How well do first-principles methods describe Cs2TiP4O13 (P-1)?

Volume. Calculations give 15.97 Å³/atom with DFT-r2SCAN and 16.49 Å³/atom with DFT-HSE06. In the lab it is 15.60 Å³/atom (diffraction).